monoclinic Cs2Bi6O3S6Cl2 [C2/m, #12] / r2SCAN+rVV10 / ρ: 6.46 g cm⁻³ / ΔE vs. competing phases: 39 meV atom⁻¹ / atomization energy per atom: 3.52 eV per atom
tetragonal TiV2W4Tl [I4/mmm, #139] / DFT (r2SCAN) / shear modulus μ: 54 GPa / modulus of elasticity in tension: 147 GPa
BaCu2P4 [Fddd] / DFT (r2SCAN) / bulk modulus B: 81 GPa
trigonal tin ditelluride (SnTe2) [P-3m1, #164], (01-11) surface / rev-vdW-DF2 / γ_surf: 0.37 J/m²
ZnSiN2 [P3m1] / r2SCAN, without spin-orbit coupling, over all directions / electron effective mass m*: 0.32 mₑ
rhombohedral Ta2CdC [R-3m, #166] / DFT-PBEsol / ΔE_f: -0.43 eV per atom
tetragonal BaLaZr3Os2SnS [P4/nmm, #129] / DFT-PBEsol / shear modulus μ: 43 GPa / modulus of elasticity in tension: 110 GPa
KCuZnTiSe3S [Ama2] / hybrid DFT (HSE06) / frequency of the most intense Raman mode above 50 cm⁻¹ calculated with HSE06: 270 cm^-1 / HSE06-calculated scattering efficiency S of the strongest Raman band above 50 cm⁻¹: 654.0 10⁻⁹ per cm and steradian / HSE06-calculated total Raman efficiency S_tot for shifts above 50 cm⁻¹ without LO lines: 2534.8 10⁻⁹ per cm and steradian / HSE06 area fraction of the strongest peak in the Raman spectrum: 26 % / ω_max(Γ) in HSE06 without LO-TO splitting: 407 cm^-1
Sr7MgBe13As14 [P3] / hybrid DFT (HSE06) / computed energy band gap: 1.21 eV
triclinic Cs2Cu3Au3S4 [P-1, #2] / r2SCAN+rVV10 / volume per atom: 26.9 Å3/atom
PbCd3Si2O9 [P21/c] / DFT (r2SCAN) / ΔE_f: -1.93 eV per atom
TiO2 [Imma] / r2SCAN+U / ΔE_f: -3.22 eV per atom [experiment: TiO2 (rutile, P42/mnm): formation enthalpy -945 kJ/mol, or -3.26 eV/atom (298 K)]
monoclinic Ba15V32O77(AsO3)2(SeO3)15 [Pm, #6] / DFT (r2SCAN) / ΔE vs. competing phases: 12 meV atom⁻¹
tetragonal Ra4GeTe2 [I-42d, #122] / r2SCAN+rVV10 / shear modulus μ: 15 GPa / modulus of elasticity in tension: 38 GPa
orthorhombic RbBaSbO4 [P212121, #19] / DFT (r2SCAN) / ΔE_f: -2.11 eV per atom
CuCd3 [P63/mmc] / r2SCAN+rVV10 / ρ: 9.27 g cm⁻³ / ΔE vs. competing phases: 53 meV atom⁻¹ / atomization energy per atom: 1.99 eV per atom / DOS at E_F: 0.23 per eV per atom
tetragonal BeV2O6 [I41/acd, #142] / DFT (r2SCAN) / computed E_g^dir: 2.94 eV
cubic ScNiPt6 [Fm-3m, #225], (110) surface / DFT (r2SCAN) / γ_surf: 1.99 J/m²
rhombohedral Sr3VO4(AsO4) [R3, #146] / DFT (r2SCAN) / ΔE_f: -2.82 eV per atom
rhombohedral CaPoO3 [R-3, #148] / PBE0 / volume per atom: 15.6 Å3/atom
monoclinic tungsten sulfide selenide (WSeS) [Pc, #7] / hybrid DFT (HSE06) / computed E_g^dir: 1.94 eV [experiment: WSeS (alloy, P63/mmc): optical gap 1.77 eV (1 layer, micro-photoluminescence peak)]
Mg2Sn7Te10 [R-3m] / DFT (r2SCAN) (remark: the magnetic order is undecided) / largest atom-resolved magnetic moment: 0.06 Bohr magnetons / μ_0M_s: 0.00 T / magnitude of the spin polarisation P at the Fermi energy: 14 % / energy gain of the FM state over the most stable alternative spin configuration: 1 meV per magnetic atom
L12 TiPt3 [Pm-3m] / DFT (r2SCAN) / volume per atom: 15.1 Å3/atom [experiment: volume 14.80 Å³/atom (diffraction)]
rhombohedral Mn3CoSi4 [R3, #146] / DFT (r2SCAN) / net spin moment: 0.78 μ_B/atom
KSr7As3Te3 [R3] / hybrid DFT (HSE06) / computed energy band gap: 2.42 eV
trigonal Zn2In2N3 [P-3m1, #164] / DFT (r2SCAN) / volume per atom: 15.4 Å3/atom
orthorhombic Na2AuAs [Cmcm, #63] / r2SCAN+rVV10 / ΔE_f: -0.56 eV per atom
monoclinic Nb2Mn2FeSi [C2/m, #12] / DFT (r2SCAN) / net spin moment: 0.00 μ_B/atom
tetragonal Pt7Cu2Zn11 [P4/mmm, #123] / DFT (r2SCAN) / ΔE_f: -0.48 eV per atom
monoclinic LiZn5Ta5O17(SO4) [Cc, #9] / r2SCANh / volume per atom: 12.6 Å3/atom
orthorhombic digallium tetrachloride (GaCl2) [Pnna, #52] / derived from HSE06, and from the study of self-trapping (r2SCAN+rVV10, with the carrier's self-interaction removed), with any spin-orbit correction / computed bandgap with any SOC correction, minus the depth of the hole polaron level: 1.90 eV
orthorhombic Sr3Ti4O11 [Cmmm, #65] / DFT (r2SCAN) / ρ: 4.95 g cm⁻³ / ΔE vs. competing phases: 28 meV atom⁻¹ / atomization energy per atom: 6.48 eV per atom